Compound  Symmetry  System  Method  Remark  Result  experimental value
ordered Mg0.5Zn0.5Se  R3m, No. 160  (11-20) slab, 4.0 Å film  RPBE  -  electron affinity χ 3.18 eV  -
Al3Ni4CoSi2  Amm2, No. 38  -  SCAN  doubtful: it includes the strain energy of another functional's geometry  mixing energy relative to CoNi4Al5 and CoNi4Si5 in the Cmmm structure -45.74 meV atom⁻¹  -
wurtzite cadmium telluride  -  -  DFT (PBE)  -  mean atomic volume 36.3 Å3/atom  CdTe (F-43m): volume 34.01 Å³/atom (diffraction)
CuMgO3  R-3, No. 148  neutral Mg vacancy, 40-atom cell, from the pure elements  r2SCAN meta-GGA  doubtful  formation energy 8.23 eV  -
Sb2SSeTe  R3m  -  PBE+D3(BJ)  -  heat of formation -0.20 eV per atom  -
AlYIn2N4  P3m1, No. 156  neutral In vacancy (site 2 of 2), under +1.5% of biaxial strain in the (0001) plane (on the ordered crystal's own axes), 32-atom cell  DFT (PBE)  doubtful  max. atomic spin moment m_s 0.454 μB  -
silver indium selenide  P3m1, No. 156  -  DFT-LDA  -  heat of formation -0.29 eV per atom  AgInSe2 (I-42d): formation enthalpy -241.8 kJ/mol
Cs3Bi2Br9  P-3m1  -  DFT (PBE)  -  density 4.323 g cm⁻³; mean NN distance 3.096 Å; lattice parameter a 8.206 Å; lattice constant c 10.12 Å; mean nearest-neighbour (NN) distance of bismuth for a coordination number of 6 2.892 Å  density 4.65 g/cm³, a = 7.972, c = 9.867 Å (diffraction)
Ga3P2As  P3m1  (11-20) surface, 7.8 Å film  DFT (PBEsol)  -  electron affinity χ 4.18 eV  -
Sn2SeTe  R-3m  neutral Se interstitial, 28-atom cell  DFT (PBEsol)  -  maximum host-atom displacement 1.173 Å  -
BiSi2NbO8  I-4m2  (100) surface, 10.2 Å film  r2SCAN meta-GGA  -  electron affinity χ 4.67 eV  -
Ag2NaSbS4  I-42m, No. 121  (100) slab, 6.1 Å film  DFT-LDA  -  ionization energy 5.41 eV  -